Computed values

1. rock-salt BaO (Fm-3m): r²SCAN Hill-averaged Poisson ratio 0.279, v_L (polycrystal) 4.645 km/s, polycrystalline transverse sound velocity 2.571 km/s, θ_D^el 306.2 K; vs observed: Poisson's ratio 0.297 (rock salt, 298 K, adiabatic, Hill average of single-crystal constants, ultrasonic pulse), longitudinal speed of sound 4.489 km/s (rock salt, 280 K, adiabatic, Hill average of single-crystal constants, ultrasonic pulse), transverse speed of sound 2.436 km/s (rock salt, single crystal, 298 K, Hill average from single-crystal constants, ultrasonic pulse), Debye temperature 291 K (NaCl type, from elastic constants)
2. zincblende BP (F-43m, No. 216): AM05 Hill-averaged Poisson ratio 0.131, estimated Vickers hardness (empirical correlation) 24.66 GPa, v_L (polycrystal) 11.33 km/s, polycrystalline transverse sound velocity 7.380 km/s, θ_D^el 1065 K; vs observed: Poisson's ratio 0.19, microindentation hardness 37 GPa (sphalerite, low-temperature form), Debye temperature 985 K
3. potassium tungsten chloride K2WCl6 (Fm-3m, No. 225): GGA-PBE Hill-averaged Poisson ratio 0.298, v_L (polycrystal) 2.526 km/s, polycrystalline transverse sound velocity 1.355 km/s, θ_D^el 148.6 K
4. tungsten oxide WO3 (Pm-3m, No. 221): r²SCAN Hill-averaged Poisson ratio 0.274, v_L (polycrystal) 7.914 km/s, polycrystalline transverse sound velocity 4.415 km/s, θ_D^el 610.2 K; vs observed: WO3 (phase not stated): Debye temperature 380 K (1 to 55 K, calorimetric, heat capacity)
5. body-centered cubic V: GGA-PBEsol Hill-averaged Poisson ratio 0.401, v_L (polycrystal) 6.243 km/s, polycrystalline transverse sound velocity 2.538 km/s, θ_D^el 363.4 K; vs observed: Poisson's ratio 0.36 (bcc), longitudinal speed of sound 6015 m/s, or 6.015 km/s (bcc, polycrystal), transverse speed of sound 2774 m/s (293 K), Debye temperature 380 K (calorimetric, low-temperature limit)
6. intermetallic MoV2 (Fd-3m, No. 227): r²SCAN Hill-averaged Poisson ratio 0.340, v_L (polycrystal) 6.566 km/s, polycrystalline transverse sound velocity 3.235 km/s, θ_D^el 447.0 K
7. zincblende CdSe (F-43m, No. 216): PBE+D3(BJ) Hill-averaged Poisson ratio 0.373, v_L (polycrystal) 3.551 km/s, polycrystalline transverse sound velocity 1.596 km/s, θ_D^el 174.8 K; vs observed: CdSe (P63mc): Poisson's ratio 0.38 (polycrystal, 295 K, from pulse-echo speeds of sound), longitudinal speed of sound 3.86 km/s (300 K), transverse speed of sound 1.54 km/s (300 K), Debye temperature 180 K
8. B1 PbS: GGA-PBEsol Hill-averaged Poisson ratio 0.267, v_L (polycrystal) 3.676 km/s, polycrystalline transverse sound velocity 2.072 km/s, θ_D^el 232.7 K; vs observed: Poisson's ratio 0.27 (polycrystal), longitudinal speed of sound 3.75 km/s (298 K), transverse speed of sound 1900 m/s (300 K, ultrasonic pulse-echo), Debye temperature 227 K (cubic, single crystal)
9. diamond cubic Sn: GGA-PBEsol (remark: doubtful: two programs disagree under PBEsol) Hill-averaged Poisson ratio 0.276; vs observed: Sn (beta (white tin), I41/amd): Poisson's ratio 0.33
10. vacancy-ordered double perovskite Cs2WCl6: r²SCAN Hill-averaged Poisson ratio 0.285, v_L (polycrystal) 2.283 km/s, polycrystalline transverse sound velocity 1.252 km/s, θ_D^el 133.2 K
11. barium strontium hafnium oxide BaSrHf2O6 (Fm-3m, No. 225): LDA Hill-averaged Poisson ratio 0.249, v_L (polycrystal) 6.428 km/s, polycrystalline transverse sound velocity 3.716 km/s, θ_D^el 512.8 K
12. cubic perovskite PbSnO3: GGA-PBE Hill-averaged Poisson ratio 0.252, v_L (polycrystal) 5.231 km/s, polycrystalline transverse sound velocity 3.011 km/s, θ_D^el 410.4 K
13. zirconium carbide ZrC (Fm-3m, No. 225), on the lattice of TiC: revPBE Hill-averaged Poisson ratio 0.288, v_L (polycrystal) 10.23 km/s, polycrystalline transverse sound velocity 5.586 km/s, θ_D^el 851.7 K; vs observed: unstrained ZrC (NaCl type, Fm-3m): Debye temperature 617 K (298 K, diffraction, X-ray Debye-Waller factors); unstrained ZrC (cubic, Fm-3m): Poisson's ratio 0.19
14. cesium silver scandium fluoride Cs2AgScF6 (Fm-3m, No. 225), on the lattice of Cs2AgGaF6: GGA-PBEsol Hill-averaged Poisson ratio 0.381, v_L (polycrystal) 4.133 km/s, polycrystalline transverse sound velocity 1.813 km/s, θ_D^el 238.1 K
15. calcium tantalum oxide CaTaO3 (Pm-3m, No. 221): GGA-PBE Hill-averaged Poisson ratio 0.360, v_L (polycrystal) 6.240 km/s, polycrystalline transverse sound velocity 2.915 km/s, θ_D^el 415.2 K
16. cubic perovskite PbTiO3, on the lattice of BaTiO3: PW91 Hill-averaged Poisson ratio 0.267, v_L (polycrystal) 5.681 km/s, polycrystalline transverse sound velocity 3.205 km/s, θ_D^el 451.1 K; vs observed: unstrained PbTiO3 (tetragonal perovskite, P4mm): Poisson's ratio 0.2; unstrained PbTiO3 (P4mm): Debye temperature 337 K (polycrystal, calorimetric, specific heat)
17. cubic SrSnO3: WC Hill-averaged Poisson ratio 0.250, v_L (polycrystal) 6.689 km/s, polycrystalline transverse sound velocity 3.861 km/s, θ_D^el 536.8 K
18. lanthanum boride LaB6 (Pm-3m, No. 221): r2SCAN+rVV10 Hill-averaged Poisson ratio 0.195, v_L (polycrystal) 8.806 km/s, polycrystalline transverse sound velocity 5.420 km/s, θ_D^el 821.1 K; vs observed: Poisson's ratio 0.2, Debye temperature 468 K (from resistivity below 300 K, all phonon modes considered)
19. cubic perovskite BaTiO3, started as Pm-3m: GGA-PBE Hill-averaged Poisson ratio 0.231, v_L (polycrystal) 7.187 km/s, polycrystalline transverse sound velocity 4.250 km/s, θ_D^el 594.8 K; vs observed: BaTiO3 (P4mm): Poisson's ratio 0.31 (polycrystal), longitudinal speed of sound 5.5 km/s (sample density 5.6 g/cm3), transverse speed of sound 2.9 km/s
20. ZrPtSi (F-43m), on the lattice of TiPtSi: GGA-PBEsol Hill-averaged Poisson ratio 0.363, v_L (polycrystal) 5.980 km/s, polycrystalline transverse sound velocity 2.777 km/s, θ_D^el 364.2 K
21. lithium silver selenide LiAgSe (F-43m, No. 216), on the lattice of LiAgS: PBE+D3(BJ) Hill-averaged Poisson ratio 0.430, v_L (polycrystal) 4.232 km/s, polycrystalline transverse sound velocity 1.478 km/s, θ_D^el 194.4 K
22. L12 Au3Ag (Pm-3m): optB88-vdW Hill-averaged Poisson ratio 0.420, v_L (polycrystal) 3.155 km/s, polycrystalline transverse sound velocity 1.173 km/s, θ_D^el 151.8 K
23. perovskite RbMnF3 (Pm-3m, No. 221): r²SCAN (remark: not the ground state) Hill-averaged Poisson ratio 0.297, v_L (polycrystal) 5.266 km/s, polycrystalline transverse sound velocity 2.829 km/s, θ_D^el 380.0 K; vs observed: Poisson's ratio 0.284 (cubic perovskite, 300 K, Hill average of measured single-crystal elastic constants, ultrasonic pulse), longitudinal speed of sound 5.115 km/s (perovskite, 300 K, Hill average of measured single-crystal constants, ultrasonic pulse), transverse speed of sound 2.811 km/s (perovskite (cubic), 295 K, Hill average from single-crystal constants, ultrasonic pulse), Debye temperature 376.7 K (perovskite, 300 K, from elastic constants, Hill average of measured single-crystal constants, ultrasonic pulse)
24. pyrite-type PdSe2, started as Pbca: rVV10 Hill-averaged Poisson ratio 0.404, v_L (polycrystal) 3.905 km/s, polycrystalline transverse sound velocity 1.569 km/s, θ_D^el 191.2 K